Computed values

* BeGeN2 (I-42d), temperature: 300, bands: hse06, carriers: holes, doping: 19: derived from HSE06 and from r2SCAN's bands fitted to HSE06's (with spin-orbit coupling) calculated Eg (with SOC) 4.45 eV; vs lab value: BeGeN2 (Pmc21): band gap = 4.9 eV (powder, diffuse reflectance)
* CsDyCdTe3 (Cmcm): r2SCAN+rVV10 modulus of rigidity 15 GPa, Young's modulus E 36 GPa
* CsRbHfWB2O9 (C2): r2SCAN density 4.52 g/cm³, decomposition energy (negative if stable) 32 meV atom⁻¹, E_coh per atom 6.30 eV/atom
* CuMgF4 (C2/m): r2SCAN+U density 4.06 g/cm³
* 2H-tin disulfide (P-3m1): r2SCAN+rVV10 mean atomic volume 23.1 Å³ per atom
* 4H-GaN (P63mc): r2SCAN density 6.09 g/cm³, decomposition energy (negative if stable) -621 meV atom⁻¹, E_coh per atom 4.44 eV/atom; vs lab value: GaN (wurtzite, P63mc): density = 6.1 g/cm³ (300 K), cohesive energy = 4.48 eV per atom
* LiTiAlB6 (P6mm), spin-orbit: if heavy: r2SCAN with the coupling to phonons γ (r2SCAN, with SOC correction if any) 5.38 mJ/(mol K²)
* CoS2 (Pa-3), double counting: fixed, bands: r2scan, kelvin: 600, wavelength: 5000: r2SCAN+DMFT at 600 K with no U on the anions and a fixed double counting, paramagnetic, from the conductivity under 0.5 eV DMFT plasma energy from the partial conductivity sum rule with a cutoff of 0.5 eV 3.14 eV